Calculations on In2GaAlO6 in Cm with DFT-PBE yield an average volume per atom of 12.2 Å³ per atom.

With PBE+D3(BJ), we obtain for TiSnS4 in P3m1 (+2% biaxial strain in the (0001) plane) an average volume per atom of 21.2 Å³ per atom.

Calculations on Ag1 In1 Se1 Te1 in I212121, No. 24 (under biaxial strain of -1.6% in the (001) plane) with DFT-PBE yield an average volume per atom of 31.6 Å³ per atom.

Calculations on ordered In0.75Al0.25N in P3m1, No. 156 with SCAN yield an average volume per atom of 14.2 Å³ per atom.

With PET-OMat-S (machine-learned potential), we obtain for hafnium titanium nickel silicide (Hf2TiNiSi8) in Pm, No. 6 an average volume per atom of 15.3 Å³ per atom.

With DFT-PBEsol, we obtain for Hf2ZrTiO8 in Amm2 an average volume per atom of 10.6 Å³ per atom.

With DFT (LDA), we obtain for PtS2 (platinum disulfide) in P-3m1, No. 164 (under biaxial strain of +2% in the (0001) plane) an average volume per atom of 16.7 Å³ per atom. When unstrained PtS2 (P-3m1) is measured, the volume is 18.26 Å³/atom (diffraction).

With DFT-PBE, we obtain for B2 RuGa in Pm-3m an average volume per atom of 13.9 Å³ per atom. As measured, it has a volume of 13.64 Å³/atom (diffraction).